GGA-PBEsol gives rock-salt BaS (Fm-3m) (+0.75% biaxial strain in the (111) plane) a Poisson's ratio (Hill average) of 0.260, a longitudinal speed of sound in a polycrystal of 4.256 km/s, a transverse speed of sound in a polycrystal of 2.424 km/s and an elastic Debye temperature of 252.3 K. GGA-PBEsol predicts that NaCl-type HfC has a Poisson's ratio (Hill average) of 0.198, a longitudinal speed of sound in a polycrystal of 6.287 km/s, a transverse speed of sound in a polycrystal of 3.856 km/s and an elastic Debye temperature of 549.9 K. Measurements on HfC (Fm-3m) find a Poisson's ratio of 0.166 (ceramic) and a Debye temperature of 552 K (NaCl type, from elastic constants). GGA-PBEsol predicts that antifluorite K2S has a Poisson's ratio (Hill average) of 0.285, a longitudinal speed of sound in a polycrystal of 4.248 km/s, a transverse speed of sound in a polycrystal of 2.328 km/s and an elastic Debye temperature of 240.9 K. GGA-PBEsol predicts that cubic CsCdH3 (Pm-3m) has a Poisson's ratio (Hill average) of 0.226, a longitudinal speed of sound in a polycrystal of 3.744 km/s, a transverse speed of sound in a polycrystal of 2.228 km/s and an elastic Debye temperature of 296.7 K. GGA-PBEsol gives zincblende BeSe (F-43m) (at a pressure of 10 GPa) a Poisson's ratio (Hill average) of 0.281, a longitudinal speed of sound in a polycrystal of 6.412 km/s, a transverse speed of sound in a polycrystal of 3.541 km/s and an elastic Debye temperature of 474.0 K. GGA-PBE predicts that rocksalt KBr has a Poisson's ratio (Hill average) of 0.266, a longitudinal speed of sound in a polycrystal of 3.000 km/s, a transverse speed of sound in a polycrystal of 1.694 km/s and an elastic Debye temperature of 167.2 K. In experiments on it, the Poisson's ratio is 0.28 (polycrystal, 298 K), the longitudinal speed of sound is 3.075 km/s (isotropic speed), the transverse speed of sound is 1.7 km/s (at 298 K) and the Debye temperature is 177 K (rock salt). PET-OMAD-S (machine-learned potential) predicts that B1 MgO has a Poisson's ratio (Hill average) of 0.192, a longitudinal speed of sound in a polycrystal of 9.657 km/s, a transverse speed of sound in a polycrystal of 5.963 km/s and an elastic Debye temperature of 928.4 K. Measurements on it find a Poisson's ratio of 0.18 (298 K), a longitudinal speed of sound of 9.699 km/s (rock salt, 298 K, Hill average of single-crystal elastic constants, ultrasonic pulse), a transverse speed of sound of 6.05 km/s (298 K) and a Debye temperature of 950 K (from elastic constants, approximate value). GGA-PBEsol gives 3C-SiC (F-43m) (+1% uniaxial strain along [001]) a Poisson's ratio (Hill average) of 0.168, a longitudinal speed of sound in a polycrystal of 12.06 km/s, a transverse speed of sound in a polycrystal of 7.619 km/s and an elastic Debye temperature of 1144 K. Experimentally, unstrained SiC (3C, F-43m) has a Debye temperature of 1200 K (quoted as acoustic-phonon Debye temperature, approximate). Experimentally, unstrained SiC (cubic, F-43m) has a longitudinal speed of sound of 11.2 km/s. Experimentally, unstrained SiC (phase not stated) has a transverse speed of sound of 7.52 km/s (ceramic, 293 K, sintered). Experimentally, unstrained SiC (β, cubic, F-43m) has a Poisson's ratio of 0.16 (polycrystal, CVD material). GGA-PBEsol gives antifluorite K2O a Poisson's ratio (Hill average) of 0.302, a longitudinal speed of sound in a polycrystal of 4.522 km/s, a transverse speed of sound in a polycrystal of 2.408 km/s and an elastic Debye temperature of 288.9 K. GGA-PBEsol predicts that rock-salt NaCl (Fm-3m) (at 6 GPa) has a Poisson's ratio (Hill average) of 0.314, a longitudinal speed of sound in a polycrystal of 5.615 km/s, a transverse speed of sound in a polycrystal of 2.923 km/s and an elastic Debye temperature of 366.8 K. As measured, NaCl (B1 rock salt, Fm-3m) has a transverse speed of sound of 2.612 km/s (300 K, ultrasonic measurement on single crystals). As measured, NaCl (Fm-3m) at ambient pressure has a Debye temperature of 321 K (from elastic constants at 4.2 K). As measured, NaCl (NaCl type, Fm-3m) at ambient pressure has a Poisson's ratio of 0.249 (polycrystal, Voigt average from single-crystal elastic constants). As measured, NaCl (halite, Fm-3m) at ambient pressure has a longitudinal speed of sound of 4.5 km/s (isotropic polycrystalline average). GGA-PBEsol gives zincblende GaP ((001)-plane biaxial strain: +1.5%) a Poisson's ratio (Hill average) of 0.230, a longitudinal speed of sound in a polycrystal of 6.009 km/s, a transverse speed of sound in a polycrystal of 3.559 km/s and an elastic Debye temperature of 429.2 K. As measured, unstrained GaP (F-43m) has a Poisson's ratio of 0.31 (single crystal), a longitudinal speed of sound of 6.33 km/s and a transverse speed of sound of 3.75 km/s. As measured, unstrained GaP (zincblende, F-43m) has a Debye temperature of 460 K (300 K). GGA-PBEsol gives CuAu3 (Pm-3m) (on the lattice of LiAu3) a Poisson's ratio (Hill average) of 0.403, a longitudinal speed of sound in a polycrystal of 3.518 km/s, a transverse speed of sound in a polycrystal of 1.418 km/s and an elastic Debye temperature of 190.6 K. r²SCAN predicts that cubic Mg3InC (Pm-3m) has a Poisson's ratio (Hill average) of 0.235, a longitudinal speed of sound in a polycrystal of 5.786 km/s, a transverse speed of sound in a polycrystal of 3.404 km/s and an elastic Debye temperature of 430.1 K. GGA-PBEsol gives cubic LiZnF3 (Pm-3m) a Poisson's ratio (Hill average) of 0.350, a longitudinal speed of sound in a polycrystal of 5.921 km/s, a transverse speed of sound in a polycrystal of 2.841 km/s and an elastic Debye temperature of 410.0 K. GGA-PBEsol gives cubic InP (F-43m) ([110] axis strained uniaxially by +1.2%) a Poisson's ratio (Hill average) of 0.288, a longitudinal speed of sound in a polycrystal of 4.776 km/s, a transverse speed of sound in a polycrystal of 2.605 km/s and an elastic Debye temperature of 294.0 K. Measurements on InP (zincblende, F-43m) find a Poisson's ratio of 0.369 (single crystal, 300 K, stress and transverse strain within {111} plane, from measured elastic constants, ultrasonic wave velocities). Measurements on unstrained InP (F-43m) find a transverse speed of sound of 3.1 km/s and a Debye temperature of 422 K (300 K, calorimetric). Measurements on unstrained InP (zincblende, F-43m) find a longitudinal speed of sound of 5.13 km/s (300 K). GGA-PBEsol predicts that antiperovskite Sr3NSb (Pm-3m) has a Poisson's ratio (Hill average) of 0.177, a longitudinal speed of sound in a polycrystal of 4.651 km/s, a transverse speed of sound in a polycrystal of 2.913 km/s and an elastic Debye temperature of 318.4 K. DFT-LDA gives cubic BaF2 a Poisson's ratio (Hill average) of 0.332, a longitudinal speed of sound in a polycrystal of 4.560 km/s, a transverse speed of sound in a polycrystal of 2.286 km/s and an elastic Debye temperature of 289.2 K. In the lab, it shows a Poisson's ratio of 0.31 (cubic, 293 K, polycrystal average from single-crystal data), a longitudinal speed of sound of 4.35 km/s (fluorite, polycrystal), a transverse speed of sound of 2.28 km/s (fluorite, polycrystal) and a Debye temperature of 282 K (from elastic constants, ultrasonic elastic constants at low temperature). GGA-PBEsol predicts that alpha-CaF2 has a Poisson's ratio (Hill average) of 0.293, a longitudinal speed of sound in a polycrystal of 6.651 km/s, a transverse speed of sound in a polycrystal of 3.601 km/s and an elastic Debye temperature of 504.7 K. Experiment gives it a Poisson's ratio of 0.284 (273.1 K, Hill average of single-crystal constants), a longitudinal speed of sound of 6.68 km/s (fluorite, isotropic polycrystalline average), a transverse speed of sound of 3.66 km/s (fluorite, polycrystal) and a Debye temperature of 474 K (from Debye-type fit to thermal expansion). GGA-PBEsol predicts that rocksalt SrSe has a Poisson's ratio (Hill average) of 0.235, a longitudinal speed of sound in a polycrystal of 4.268 km/s, a transverse speed of sound in a polycrystal of 2.512 km/s and an elastic Debye temperature of 267.1 K. GGA-PBEsol predicts that NaCl-type BaTe (at a pressure of 1 GPa) has a Poisson's ratio (Hill average) of 0.281, a longitudinal speed of sound in a polycrystal of 3.378 km/s, a transverse speed of sound in a polycrystal of 1.863 km/s and an elastic Debye temperature of 179.6 K. GGA-PBEsol predicts that Ag (Fm-3m) (at 6 GPa) has a Poisson's ratio (Hill average) of 0.370, a longitudinal speed of sound in a polycrystal of 4.350 km/s, a transverse speed of sound in a polycrystal of 1.977 km/s and an elastic Debye temperature of 263.6 K. Experimentally, Ag (Fm-3m) at ambient pressure has a Poisson's ratio of 0.37 (polycrystal, 295 K), a longitudinal speed of sound of 3.63 km/s (ultrasonic) and a transverse speed of sound of 1.6 km/s (0.99 fine). Experimentally, Ag (fcc, Fm-3m) at ambient pressure has a Debye temperature of 215 K (298 K). GGA-PBEsol gives rocksalt RbF a Poisson's ratio (Hill average) of 0.286, a longitudinal speed of sound in a polycrystal of 3.499 km/s, a transverse speed of sound in a polycrystal of 1.916 km/s and an elastic Debye temperature of 226.8 K. Experiment gives RbF (Fm-3m) a Poisson's ratio of 0.299 (NaCl structure, polycrystal, 298 K, Voigt-Reuss-Hill average of single-crystal constants, from single-crystal elastic constants), a longitudinal speed of sound of 3.416 km/s (rock salt, 295 K, Hill average of single-crystal constants, ultrasonic pulse), a transverse speed of sound of 1.828 km/s (rock salt, 295 K, Hill average of single-crystal constants, ultrasonic pulse) and a Debye temperature of 222 K (rocksalt, from elastic constants, zero-temperature value from experimental elastic constants). GGA-PBEsol gives AlN (Fm-3m) a Poisson's ratio (Hill average) of 0.164, a longitudinal speed of sound in a polycrystal of 11.74 km/s, a transverse speed of sound in a polycrystal of 7.439 km/s and an elastic Debye temperature of 1203 K. In experiments on AlN (P63mc), the Poisson's ratio is 0.25 (ceramic, hot-pressed) and the transverse speed of sound is 6.27 km/s (typical polycrystalline ceramic, density 3.23 g/cm3). In experiments on AlN (wurtzite, P63mc), the longitudinal speed of sound is 11.354 km/s and the Debye temperature is 1150 K. GGA-PBEsol gives Mo (Im-3m) a Poisson's ratio (Hill average) of 0.304, a longitudinal speed of sound in a polycrystal of 6.582 km/s, a transverse speed of sound in a polycrystal of 3.491 km/s and an elastic Debye temperature of 467.4 K. Measurements on it find a Poisson's ratio of 0.31 (polycrystal, 295 K), a longitudinal speed of sound of 6250 m/s (bcc), a transverse speed of sound of 3.347 km/s (direct shear wave propagation) and a Debye temperature of 450 K (low-temperature value).